Formula	Space group	System	Functional	Remark	Result	expt.
Br₅Fr₂NbSe(100)	I4mm, tetragonal	11.3 Å thick film	DFT-PBEsol	-	surface formation energy 0.09 J/m2	-
ZnV2O4	I41/amd	-	DFT-HSE06	not the ground state	largest local spin magnetic moment μ_spin 1.660 Bohr magnetons	ordered moment 0.65 μB (for V, 1.8 K, neutron powder diffraction)
C₂Fe₅(001)	C2/c, monoclinic	4.9 Å thick film	MACE-MPA-0 (machine-learned potential)	-	surface formation energy 2.66 J/m2	-
C₇Hf₄Zr₃	Cm, monoclinic	N_C (site 4 of 7), on 1 of 21 sublattice sites	PET-OMAD-S (machine-learned potential)	-	energy of substitution -2.59 eV	-
ClSbSr₄Te₂(100)	I4/mmm, tetragonal	16.3 Å thick film	DFT-HSE06	-	calculated band-gap energy 1.75 eV	-
MoPt₁₀Ta₅	Immm, orthorhombic	-	r²SCAN+rVV10+SOC	-	density of states within about 0.4 eV of the Fermi energy 0.568 states/eV per atom	-
Ta2WMn	-	(100) film, about 9 Å thick ({110} on the underlying cubic axes)	DFT-HSE06	-	density of states within about 0.2 eV of the Fermi energy 0.580 states/eV per atom	-
AuPt₂Y₃Zn₃(101̄0)	P6̄2m, hexagonal	18.9 Å thick film	DFT-HSE06	-	density of states within about 0.2 eV of the Fermi energy 0.561 states/eV per atom	-
AuFePd₂	P4/mmm, tetragonal	-	DFT-HSE06	-	largest local spin magnetic moment μ_spin 3.566 Bohr magnetons	-
Ca₄InSb	P4/mmm, tetragonal	Cd_Sb, on 1 of 4 sublattice sites	DFT-PBEsol	-	density of states within about 0.4 eV of the Fermi energy 0.610 states/eV per atom	-
Sc6Te3SeS2	C2/m	neutral Te vacancy (site 1 of 2), 36-atom cell, from the pure elements	PET-OMat-S (machine-learned potential)	-	defect formation enthalpy ΔHf 3.12 eV	-
CdPb₃SeTe₃	Amm2, orthorhombic	Ga_Pb (next to 2 Se and 4 Te), on 1 of 12 sublattice sites	DFT-HSE06	-	calculated occupied-unoccupied gap 0.000 eV	-
Hg₄Se₃Te	Pmn2₁, orthorhombic	-	DFT-PBEsol	-	calculated occupied-unoccupied gap 0.000 eV	-
TaNb2W4Mo	Pmmm	-	r²SCAN+SOC	-	density of states within about 0.4 eV of the Fermi energy 0.507 states/eV per atom	-
ZrV2Mn	Immm	-	DFT-r2SCAN	-	mean atomic volume 14.7 Å^3/atom	-
NiO₂Sb(110)	C222₁, orthorhombic	8.8 Å thick film	DFT-HSE06	-	IP 4.14 eV	-
calcium nitride hydride (Ca₂NH)	R3̄m, rhombohedral	-	HISS	-	calculated direct gap Eg,dir 3.412 eV	-
wurtzite-stannite Cu₂HgSe₄Si	-	Fe_Si, on 1 of 4 sublattice sites	DFT-r2SCAN	-	cell length a 8.026 Å; unit cell dimension b 6.826 Å; lattice parameter c 6.608 Å; ⟨dNN⟩ (dopant site, 4-fold coordination) 2.374 Å; ΔV/V (per-atom volumes) 0.322 %	-
Cu₂Ni	P3̄m1, trigonal	-	v2-sregTM	-	density of states within about 0.4 eV of the Fermi energy 0.674 states/eV per atom	-
Cd₃HgS₃Se	Cm, monoclinic	Al_Hg, on 1 of 4 sublattice sites	DFT-HSE06	-	calculated width of the largest electronic gap close to EF 1.200 eV; calculated occupied-unoccupied gap 0.000 eV	-
B20 nickel monosilicide	-	Fe_Ni, on 1 of 16 sublattice sites	rMS-RPBEl	doubtful: the average over energy may be far from the value at the Fermi level itself, and can even change the other way	density of states within about 0.4 eV of the Fermi energy 0.324 states/eV per atom	-
plumboselite (Pb3SeO5)	Cmc21	sheet, 1 layer	HISS	-	calculated direct gap Eg,dir 4.534 eV	-
ZnSeF	C2	(100) surface, 6.8 Å film	HSEsol	-	IP 7.15 eV	-
SrIrGe3	I4mm	(100) surface, 13.3 Å film	DFT-r2SCAN	-	nearest-neighbor distance averaged over all atoms 2.600 Å; film thickness measured between the outermost atomic centers 11.36 Å; shortest interatomic distance 2.405 Å	-
HfTe3	P21/m	S substituting for Te (site 1 of 3), 1 in 24	r²SCAN+D3(BJ)	-	density of states within about 0.4 eV of the Fermi energy 0.258 states/eV per atom	-
InN₃Sc₂	P4/mmm, tetragonal	neutral V_In, 48-atom supercell	DFT (LDA)	doubtful	total spin moment ms of the cell 0.120 Bohr magnetons; largest local spin magnetic moment μ_spin 0.036 Bohr magnetons	-
Cu₁₃O₂₆Sc₁₁Ti₂	P1, triclinic	distant pair	r²SCAN+D3(BJ)-ATM	-	total spin moment ms of the cell 2 Bohr magnetons; largest local spin magnetic moment μ_spin 0.731 Bohr magnetons	-
UFe4Al8	C2/m	Cd substituting for Al (12-fold site), 1 in 16	DFT-PBEsol	-	cell length a 10.02 Å; unit cell dimension b 8.614 Å; lattice parameter c 4.964 Å; ⟨dNN⟩ (dopant site, 12-fold coordination) 2.774 Å; ΔV/V (per-atom volumes) 1.790 %	-
La₂LuO₄Te₂Y	Amm2, orthorhombic	-	TM	doubtful: the cell isn't fully relaxed	mean atomic volume 20.0 Å^3/atom	-
Cu₆Ni₅(100)	C2/m, monoclinic	12.2 Å thick film	r²SCAN+rVV10	doubtful: it includes the strain energy of another functional's geometry	surface formation energy 2.82 J/m2	-
FH₄K₅(100)	Immm, orthorhombic	5.9 Å thick film	HISS	doubtful: it includes the strain energy of another functional's geometry	surface formation energy 0.36 J/m2	-
Ta2V3W	R-3m	neutral Ta-on-W antisite, 24-atom cell	r²SCAN+D3(BJ)-ATM	-	density of states within about 0.4 eV of the Fermi energy 0.842 states/eV per atom	-